Computed values

Crystal, Space group, Case, Theory, Remark, Result, measured
Y₃IrAg₂, #164, "(101̄0) face, 12.8 Å slab", r2SCAN, -, electronic DOS in a window of about ±0.2 eV centered on the Fermi energy 0.707 states/eV per atom, -
MoCr₄, #87, "(101) face, 10.6 Å slab", BEEF-vdW, -, electronic DOS in a window of about ±0.2 eV centered on the Fermi energy 1.014 states/eV per atom, -
WRuB₄, #187, "(112̄0) face, 8.7 Å slab", r2SCAN, -, electronic DOS in a window of about ±0.2 eV centered on the Fermi energy 0.396 states/eV per atom, -
La₆SbBi₅, #12, "(010) face, 13.9 Å slab", HSE06, -, electronic DOS in a window of about ±0.2 eV centered on the Fermi energy 0.144 states/eV per atom, -
AgAuPdSn, #156, "(112̄0) face, 7.7 Å slab", r2SCAN+D3(BJ)+SOC, -, electronic DOS in a window of about ±0.2 eV centered on the Fermi energy 0.368 states/eV per atom, -
Hf₄Se, -, "slab model of the (100) surface, approximately 8 Å thick", WC, -, electronic DOS in a window of about ±0.2 eV centered on the Fermi energy 1.201 states/eV per atom, -
Ta₈Zn, -, "slab model of the (110) surface, approximately 14 Å thick", vdW-DF3-opt2, -, electronic DOS in a window of about ±0.2 eV centered on the Fermi energy 0.951 states/eV per atom, -
HoIn₃, #221, -, HSE06, -, electronic DOS in a window of about ±0.2 eV centered on the Fermi energy 0.419 states/eV per atom; degree of spin polarisation around EF -2.68 %; largest atomic spin magnetic moment 4.059 μB, "ordered moment 9 μB (for Ho, ground-state magnetic structure)"
SrCu₃, #166, "(112̄0) face, 8.3 Å slab", LDA (VWN), -, electronic DOS in a window of about ±0.2 eV centered on the Fermi energy 0.417 states/eV per atom, -
Hf₅CN₄, #12, -, BEEF-vdW, -, electronic DOS in a window of about ±0.2 eV centered on the Fermi energy 0.275 states/eV per atom, -
Sc₆Ru₅Ag, #71, "(001) face, 13.5 Å slab", r2SCAN, -, electronic DOS in a window of about ±0.2 eV centered on the Fermi energy 0.644 states/eV per atom, -
Nb₂IrCo₃, #194, "(101̄0) face, 4.1 Å slab", HSE12s, "doubtful: the cells may be in different spin or electronic states, so their differences needn't come from the stated change", electronic DOS in a window of about ±0.2 eV centered on the Fermi energy 0.548 states/eV per atom, -
Cs₂IrCl₄Br₂, #139, "(100) face, 3.7 Å slab", N12, -, electronic DOS in a window of about ±0.2 eV centered on the Fermi energy 0.944 states/eV per atom; degree of spin polarisation around EF -87.75 %; largest atomic spin magnetic moment 0.582 μB, -
Ni2Cu7, P-31m, "(10-10) surface, 7.5 Å film", r2SCAN+rVV10, -, electronic DOS in a window of about ±0.2 eV centered on the Fermi energy 0.607 states/eV per atom, -
Rh4NiIn5, P4/mmm, "(101) surface, 9.2 Å film", r2SCAN, -, electronic DOS in a window of about ±0.2 eV centered on the Fermi energy 0.600 states/eV per atom, -
Pd5Cu4, I4/mmm, "(101) surface, 13.4 Å film", PBEsol, -, electronic DOS in a window of about ±0.2 eV centered on the Fermi energy 0.921 states/eV per atom, -